| compound | symmetry | observed | method | volume [Å³ per atom] |
|---|---|---|---|---|
| orthorhombic MoW | Imma | - | PET-OMat-S (machine-learned potential) | 16.0 |
| tetragonal PbInPd6 | P4/mmm | - | DFT (r2SCAN) | 16.5 |
| triclinic Nb2Ta4TiHfC8 | P-1 | - | DFT (PBEsol) | 11.0 |
| orthorhombic ZnCd2S2Se | Imm2 | - | PET-OMAD-S (machine-learned potential) | 23.8 |
| monoclinic MgCaH4 | P2_1/m | - | MACE-MPA-0 (machine-learned potential) | 10.8 |
| monoclinic Al5YN6 | P2/m | - | PET-MAD-S 1.6 (machine-learned potential) | 9.3 |
| hexagonal titanium monosulfide | P-6m2 | TiS (R-3m): volume 14.86 Å³/atom (diffraction) | PET-OMat-S (machine-learned potential) | 14.9 |
| tetragonal TiZrCaSrO6 | I-4 | - | DFT (PBE) | 12.8 |
| trigonal AlMoGe | P3_212 | - | PET-OMat-S (machine-learned potential) | 15.2 |
| V | Im-3m | volume 13.88 Å³/atom (diffraction) | EAM (force field) | 13.9 |
| monoclinic Nb2TiZrN4 | C2/m | - | DFT (PBE) | 10.9 |
| tetragonal BiInCuZr | P4/nmm | - | MACE-MPA-0 (machine-learned potential) | 21.6 |
| orthorhombic HgCd2SeTe2 | Imm2 | - | DFT (PBE) | 34.3 |
| orthorhombic TiZrAl4O10 | Amm2 | - | rigid-ion Morse (force field) | 10.7 |
| rhombohedral SnZnCTe | R3m | - | DFT (PBEsol) | 21.1 |
| ScInAl2O6 | R3 | - | DFT (PBE) | 10.3 |
| rhombohedral SnMgSTe | R3m | - | DFT (LDA) | 24.0 |
| monoclinic Cd2TeSe | Cm | - | DFT (r2SCAN) | 32.0 |
| orthorhombic GaSBr | Pmmn | - | PET-OMat-S+D3(BJ) (machine-learned potential) | 22.9 |
| monoclinic V2TaNbO8 | Pm | - | SevenNet-0 (machine-learned potential) | 11.7 |
| M'-lutetium tantalate | - | volume 11.92 Å³/atom (diffraction) | DFT (PBEsol) | 11.8 |
| trigonal GaAl2In3As3Sb3 | P31m | - | DFT (PBEsol) | 28.5 |
| cubic Th3YN4 | Pm-3m | - | DFT (r2SCAN) | 16.7 |
| Ge2Bi2S5 | Cm | - | DFT (LDA) | 23.4 |
| hexagonal Mg2Ag | P6_3/mmc | - | PET-OMAD-S (machine-learned potential) | 20.2 |
| orthorhombic SiGe | Fmmm | - | MACE-MPA-0 (machine-learned potential) | 17.4 |
| monoclinic NiCo3GeSi3 | Pm | - | DFT (PBEsol) | 11.8 |
| cubic GaAl3Sb4 | P-43m | - | DFT (PBE) | 30.2 |
| cubic Ti3ZrSr4O12 | Im-3m | - | SevenNet-0+D3(BJ) (machine-learned potential) | 12.6 |
| cubic In2FeO4 | Fd-3m | - | SevenNet-0 (machine-learned potential) | 13.5 |
| orthorhombic AlGaSbBi | I2_12_12_1 | - | DFT (PBE) | 31.7 |
| In2GaPAs2 | P3m1 | - | DFT (PBE) | 26.7 |